Computed values

Formula  Symmetry  Case  Theory  Remark  Result  experiment
orthorhombic Ru3Ba4O10  Cmce  -  rev-vdW-DF2  -  formation energy -2.1 eV/atom  -
xenotime HoPO4  -  -  SCAN  -  isotropic shear modulus 52.9 GPa; isotropic Young's modulus 142 GPa; isotropic Poisson's ratio 0.344; elastic constant C11 276 GPa; elastic constant C12 28.9 GPa; elastic constant C13 108 GPa  Young's modulus 170 GPa (polycrystal, 98% dense), Poisson's ratio 0.299 (polycrystal, 98% dense)
CaPtO3  Cmcm  -  AM05  -  bulk modulus 159 GPa  -
ε-FeSi  P213  -  PBE0  in its own antiferromagnetic order  magnetic moment 0.0 μB/atom  FeSi (phase not stated): saturation moment per atom 0.1 μB (5 K, disordered alloy, per Fe atom, magnetisation measurements)
rock-salt YS  Fm-3m  -  LAK  -  formation energy -2.1 eV/atom  -
rhombohedral AlH3  R-3c  -  revTPSS  -  theoretical band gap 3.6 eV  optical gap 3.72 eV (powder, UV-vis diffuse reflectance absorption edge)
orthorhombic In2Eu3P4  Pnnm  -  DFT-HSE06  -  theoretical least direct gap 0.51 eV  band gap 0.5 eV (approximate, from Eg/2kT fit over 130-300 K, resistivity vs temperature)
cubic Cr2Ca3Si3O12  Ia-3d  -  rev-vdW-DF2  -  theoretical least direct gap 2.27 eV  -
orthorhombic In2La2BaSe7  Pbam  -  MS2  -  volume 28 Å³/atom  -
O'3-NiNaO2  C2/m  -  revPBE  -  bulk modulus 95 GPa  bulk modulus 119.6 GPa (monoclinic Jahn-Teller distorted layered, 290 K, high-pressure neutron powder diffraction)
rhombohedral Cr2S3O12  R-3  -  DFT (LDA)  -  formation energy -1.8 eV/atom  formation enthalpy -695.7 kcal/mol (298 K)
schreibersite (Fe3P)  -  -  rev-vdW-DF2  -  magnetic moment 1.4 μB/atom  net moment 1.38 μB/atom (extrapolated to 0 K, from the saturation magnetisation, on bulk and powder samples)
AlTi2C MAX phase  -  -  DFT-r2SCAN  -  bulk modulus 148 GPa  bulk modulus 139.6 GPa (polycrystal, 298 K, resonant ultrasound spectroscopy)
monazite CePO4  -  -  DFT-HSE06  -  volume 13 Å³/atom  volume 12.37 Å³/atom (diffraction)
MnP-type PdGe  Pnma  -  rev-vdW-DF2  -  formation energy -0.5 eV/atom  -
monoclinic CrSrO4  -  -  r²SCAN0  -  volume 14 Å³/atom  volume 14.26 Å³/atom (diffraction)
chalcopyrite SnCdAs2  I-42d  -  AM05  -  lattice constant a 6.121 Å; lattice constant c 12.025 Å  a = 6.089, c = 11.925 Å (chalcopyrite, 298 K)
pyrite-type PtSb2  -  -  vdW-DF2  -  longitudinal speed of sound 3.64 km/s; transverse speed of sound 2.04 km/s; Debye temperature 224 K  Debye temperature 325 K (single crystal, 300 K, calorimetric, approximate, heat capacity)
NaCl-type BaS  -  -  r²SCAN+D4  -  theoretical least direct gap 2.67 eV  smallest direct gap 3.94 eV (NaCl type, single crystal, 2 K, direct gap at X point)
AlTi2N MAX phase  -  -  r²SCAN0  -  Debye temperature 803 K  Debye temperature 692 K (211 MAX phase, calorimetric)
cubic LiI  Fm-3m  structure relaxed with r2SCAN+rVV10  DFT-HSE06  on the structure from r²SCAN+rVV10  electronic permittivity 3.92  electronic permittivity 3.8 (tabulated)
orthorhombic BiCu3O8Se2Cl  Pmmn  structure relaxed with r2SCAN+rVV10  r²SCAN+rVV10 with independent particles and HSE06's gap  -  electronic permittivity 4.01  -
AgCs2SbCl6 double perovskite  Fm-3m  structure relaxed with r2SCAN+rVV10  HSE06 with spin-orbit coupling  -  theoretical band gap 2.1 eV  -
chalcopyrite CuInSe2  I-42d  -  DFT-r2SCAN  -  isotropic shear modulus 23.4 GPa; isotropic Young's modulus 62.3 GPa; isotropic Poisson's ratio 0.331; elastic constant C11 79.5 GPa; elastic constant C12 51.9 GPa; elastic constant C13 52.2 GPa  shear modulus 21.81 GPa (polycrystal, 295 K, from pulse-echo speeds of sound), Young's modulus 68.8 GPa (chalcopyrite, ultrasound), Poisson's ratio 0.35 (polycrystal, 295 K, from pulse-echo speeds of sound)